First-principles data

rev-vdW-DF2 run on AlPd2SrZn (space group I-4m2, tetragonal), (100)-oriented surface, t_film = 6.3 Å finished: computed bandgap energy = 0.00 eV
HISS run on ThCrS3 (space group Pnma) (remark: not the ground state; doubtful) finished: computed bandgap energy = 0.82 eV
r²SCAN run on La2RuPd (space group Fm-3m), (110) surface, 12.6 Å film finished: computed bandgap energy = 0.00 eV
HSE run on C2N2Nb3Ti (space group I4/mmm, tetragonal), (100)-oriented surface, t_film = 10.9 Å finished: computed bandgap energy = 0.00 eV
HSE run on AgAlF5Tl (space group Imm2, orthorhombic) finished: computed bandgap energy = 5.18 eV
HSE run on Tl5BiSe4 (space group C2/m), (010) surface, 4.3 Å film finished: computed bandgap energy = 2.01 eV
HLE17 run on Bi2GeS4 (space group R-3m, rhombohedral), 2D slab, 2-layer finished: computed bandgap energy = 1.45 eV
HSE06+D3(BJ) run on CoNbTe2 (space group P3m1, trigonal), 2D slab, 2-layer finished: computed bandgap energy = 0.21 eV
r²SCAN run on CoNi2Pd4Sb (space group P4/mmm) finished: computed bandgap energy = 0.00 eV
r²SCAN+rVV10 run on AlB2N3 (space group P63/mcm, hexagonal), 2D slab, 2-layer finished: computed bandgap energy = 3.97 eV
HSE run on AgCu4 (space group P4/mmm, tetragonal) finished: computed bandgap energy = 0.00 eV
HSE run on CuInPd2Sc4 (space group R-3m, rhombohedral), (10-10)-oriented surface, t_film = 4.1 Å finished: computed bandgap energy = 0.00 eV
r²SCAN run on Ca2AuCu4As3 (space group P-4m2) finished: computed bandgap energy = 0.00 eV
HSE run on Ag8In (space group I4/mmm, tetragonal), (100)-oriented surface, t_film = 17.3 Å finished: computed bandgap energy = 0.00 eV
r²SCAN run on CuPt-ordered AsGa2P, (11-20)-oriented surface, t_film = 7.8 Å finished: computed bandgap energy = 1.40 eV [experiment: bulk AsGa2P (alloy, F-43m): band gap 2.0 eV (300 K)]
DFT-LDA run on B2 LaTl finished: computed bandgap energy = 0.00 eV